First-principles data

PBE+D3(BJ) run on Al₂Ga₆Te₃Se₃S₂ [Pm], at 6 GPa finished: calculated electronic band gap = 0.36 eV
DFT-PBEsol run on Sb2Al3P4As [R3m] finished: heat of formation = -0.09 eV per atom
PET-OMat-S (machine-learned potential) run on Li₂CuSn [F-43m] finished: cell volume per atom = 15.6 A^3/atom [lab value: volume 15.49 Å³/atom (diffraction)]
DFT-PBEsol run on Mn₃GaN [Pm-3m] finished: heat of formation = -0.43 eV per atom
DFT-PBE run on CuAu-ordered InGaP2 [P-4m2], +2% biaxial strain in the (001) plane finished: cell volume per atom = 24.0 A^3/atom
DFT-r2SCAN run on GaAlP₂ [R3m], at 1.5 GPa finished: hole effective mass (harmonic mean over directions) = 0.286 m_e
DFT-r2SCAN run on Mg₅S₃Se₂ [R3m] finished: cell volume per atom = 24.0 A^3/atom
MACE-MPA-0 (machine-learned potential) run on ScCu₂PS₂ [I4/mmm] finished: C44 = 5.01 GPa, Poisson's ratio (Voigt–Reuss–Hill average) = 0.384
r2SCAN+rVV10 run on Al5InGa2Sb2As6 [Pm], -1% uniaxial strain along [010] finished: calculated smallest valence-to-conduction band gap at the same k-point = 1.020 eV
PET-MAD-S 1.6 (machine-learned potential) run on InGaAlN₃ [P3m1], +1.2% [0001] uniaxial strain finished: cell volume per atom = 12.5 A^3/atom
DFT-PBEsol run on w-BN [P63mc] finished: CBM effective mass = 0.40 m_e
DFT-PBEsol run on NaLiNb2O6 [R3], -2.4% biaxial strain in the (0001) plane (remark: doubtful: the result may have an error that comes from the set-up or the analysis) finished: CBM effective mass = 1.61 m_e